First-principles data

VCu₃S₃Se in R3m, No. 160 was studied in DFT-PBEsol, where its mean electron mass equals 1.60 electron masses.
B₃PAsSb in Cm, No. 8 (-0.8% uniaxial deformation along [100]) was studied in DFT-r2SCAN, where its longest distance from Sb to its first shell of neighbours equals 2.268 Å and its mean transverse strain equals 0.088 %.
ZrY₂P₃ in I4/mmm, No. 139 was studied in MACE-MPA-0 (machine-learned potential), where its energy of formation equals -1.53 eV per atom.
Ga₂RuCa in P4/mmm, No. 123 was studied in DFT-r2SCAN, where its density of states within about 0.2 eV of the Fermi level equals 0.314 states/eV per atom, its mean Fermi velocity equals 5.380 10⁵ m/s, its Drude plasma energy (mean over directions) equals 4.045 eV, its Drude plasma energy (in the basal plane) equals 3.941 eV, its Drude plasma energy (along c) equals 4.244 eV and its resistivity times mean free path, ρλ (mean over directions) equals 18.46 10⁻¹⁶ Ω m².
Within DFT-r2SCAN, Sn₂Ba in Imma, No. 74 is found to have a volume of 34.2 Å³ per atom. Experiment gives Sn2Ba (P-3m1) a volume of 34.65 Å³/atom (293 K, diffraction).
Within DFT-HSE06, CuRhZrSc in F4̄3m, No. 216 (at p = 12 GPa) (remark: without LO-TO splitting) is found to have a top optical phonon of 260 cm⁻¹.
Nb₂AlLuO₈ in Cm, No. 8 was studied in SevenNet-l3i5 (machine-learned potential), where its transverse speed of sound in a polycrystal equals 2.960 km/s and its elastic Debye temperature equals 414.2 K.
AuAgY₂Ca₂Te₆ in Amm2, No. 38 (+2% (001) biaxial strain) was studied in r²SCAN+SOC, where its calculated smallest direct gap equals 1.105 eV.
Within PBEsol+DMFT, Z-phase CrTaN in P4/nmm, No. 129 is found to have a largest lasting moment of a d shell in the paramagnet of 0.127 μB, a largest instantaneous moment of a d shell of 1.873 μB and a mass enhancement of the quasiparticles of 1.193.
rhombohedral molybdenum diboride (at p = 5 GPa) was studied in DFT-r2SCAN (remark: without LO-TO splitting), where its top optical phonon equals 937 cm⁻¹.
Within r²SCAN+rVV10, L12 CoNi₃ in Pm3̄m, No. 221 (remark: doubtful: the cells may be in different spin or electronic states, so their differences needn't come from the stated change) is found to have a volume of 10.5 Å³ per atom.
RuAsSe in P2₁/c, No. 14 was studied in DD-RSH-CAM, where its calculated band gap equals 1.15 eV.
β-aluminium titanate in Cmcm, No. 63 (+2% uniaxial deformation along [001]) was studied in DFT-HSE06, where its calculated band gap equals 4.81 eV.
Within PET-OMAD-S (machine-learned potential), BiBa₂I in R3̄m, No. 166 is found to have a shear modulus (Hill average) of 10.95 GPa, a Young's modulus (Hill average) of 27.60 GPa, an elastic constant C11 of 37.99 GPa, an elastic constant C12 of 12.90 GPa, an elastic constant C13 of 13.12 GPa and an elastic constant C33 of 23.26 GPa.
Within DFT-r2SCAN, Mg₂Ba₂SeS₃ in Pmm2, No. 25 (uniaxial strain ∥ [001]: +2%, transverse dimensions constant) (remark: without LO-TO splitting) is found to have a top optical phonon of 334 cm⁻¹.
Within DFT-PBEsol, Rh2PtCu2Al3 in Cmm2 is found to have an elastic Debye temperature of 351.5 K.
Within DFT-HSE06, 27R-carborundum (remark: without LO-TO splitting) is found to have a top optical phonon of 979 cm⁻¹. When SiC (3-layer polytype, F-43m) is measured, the highest zone-centre phonon is 795 cm⁻¹ (Raman).
Within DFT-PBEsol, SnMg₃SrN₄ in Cm, No. 8 (remark: without LO-TO splitting) is found to have a top optical phonon of 698 cm⁻¹.
NiCo2GeSi2 in P4mm (on the lattice of RuCo2GeSi2) was studied in DFT-PBEsol, where its net moment equals 0.04 μB per atom.
CsTl2NbTe4 in I-42m was studied in DFT-PBEsol, where its energy of formation equals -0.43 eV per atom.
AlZnAsSe in R3m, No. 160 was studied in DFT-HSE06, where its calculated band gap equals 2.43 eV.
Within r²SCAN+D4, C in Fd-3m (-1.2% uniaxial strain along [111]) (remark: without LO-TO splitting) is found to have a top optical phonon of 1367 cm⁻¹. In the lab, unstrained C (diamond, Fd-3m) shows a highest zone-centre phonon of 1332 cm⁻¹ (single crystal, Raman).
Al₃GaN₂P₂ in P3m1, No. 156 (+1.5% (0001) biaxial strain) was studied in MACE-MPA-0 (machine-learned potential) (remark: without LO-TO splitting), where its top optical phonon equals 649 cm⁻¹.
SiGe in R3̄m, No. 166 (+3% (112̄0) biaxial strain) was studied in DFT-r2SCAN (remark: without LO-TO splitting), where its top optical phonon equals 476 cm⁻¹. Measurements on Si0.5Ge0.5 (diamond-type random alloy, Fd-3m) find a highest zone-centre phonon of 490 cm⁻¹ (film, 300 K, Raman scattering).